hybrid DFT (HSE06) gives TaMg$_{2}$N$_{3}$ (space group Cmc2$_{1}$, orthorhombic) a net magnetization of 0.00 Bohr magnetons per atom. DFT (LDA) gives NaCl-type LiF a cell volume per atom of 7.5 Å³ per atom. When it is measured, the volume is 8.17 Å³/atom (diffraction).